Simulation summary

| Compound | Space group | System | experimental value | Functional | Remark | Result |
|---|---|---|---|---|---|---|
| ordered Zr0.5Ti0.5N | R-3m, #166 | neutral N monovacancy (VN) (next to 3 Ti and 3 Zr), 32-atom cell | - | DFT (r2SCAN) | - | DOS near EF (about ±0.4 eV) 0.360 states/eV per atom |
| Mg2Zn4Se3Te3 | P3m1 | - | - | DFT (PBEsol) | - | calculated width of the largest electronic gap close to EF 0.640 eV; calculated energy gap between occupied and unoccupied states 0.640 eV |
| CTaTi(110) slab | Imma, #74 | 8.7 Å film | - | PET-OMAD-S (machine-learned potential) | - | γ_surf 2.3 J/m² |
| ordered Na0.75Li0.25S(11-20) slab | P-6m2, #187 | 10.8 Å film | - | hybrid DFT (HSE06) | - | E_vac − E_CBM 2.6 eV |
| CrGeTe3 | - | neutral Te monovacancy (VTe) in a sheet, 30-atom cell | - | hybrid DFT (HSE06) | doubtful | E_vac − E_CBM 5.1 eV |
| beta-gallium oxide(001) slab | C2/m, #12 | 16.8 Å film | - | rev-vdW-DF2 | - | E_vac − E_VBM 7.0 eV |
| BiSbSeTe2 | R3m | sheet, 2 layers | - | r²SCAN+rVV10 | - | harmonic mean of the directional hole effective masses 0.895 m₀ |
| 1T-tantalum disulfide | P-3m1, #164 | nanosheet, 4 layers | TaS2 (P-3m1): work function 5.2 eV | PBE+D3(BJ) | - | work function Φ 5.1 eV |
| stishovite (silica) | - | (100) facet, 8.4 Å film | SiO2 (amorphous, fused silica): mean surface energy 0.3 J/m² (approximate, solid-vapour) | vdW-DF-cx | doubtful: it includes the strain energy of another functional's geometry | γ_surf 1.6 J/m² |
| layered lithium niobite | - | F at the O position (FO), 1 in 16 | - | r²SCAN+D3(BJ)-ATM | doubtful | total spin moment per cell 0.125 Bohr magnetons; maximum atom-resolved spin moment 0.018 Bohr magnetons |
| BaClK3Se2 | P4/mmm, #123 | I at the Cl position (ICl), 1 in 4 | - | HSE06@PBE | - | calculated width of the largest electronic gap close to EF 1.825 eV; calculated energy gap between occupied and unoccupied states 1.825 eV |
| NbP3Ta2(10-10) slab | P-62m, #189 | 14.8 Å film | - | DFT (r2SCAN) | - | work function Φ 4.3 eV |
| AlInO3 | R3c, #161 | neutral In monovacancy (VIn), 40-atom cell, from the pure elements | - | DFT (r2SCAN) | - | E_f 8.6 eV |
| B2 CaCd | Pm-3m | (110) surface, 16.0 Å film | - | DFT (PBEsol) | - | average nearest-neighbor distance 3.219 Å; extent of the slab's atomic coordinates along the surface normal 13.54 Å; minimum atomic pair distance r_min 3.169 Å |
| MnRu3 | P6_3/mmc, #194 | neutral Ru-on-Mn antisite defect (RuMn), 24-atom cell | - | DFT (LDA) | - | DOS near EF (about ±0.4 eV) 0.881 states/eV per atom |
| ordered In0.25Ga0.75N | Cm, #8 | - | - | GFN1-xTB (tight binding) | - | atomic volume 14 Å3/atom |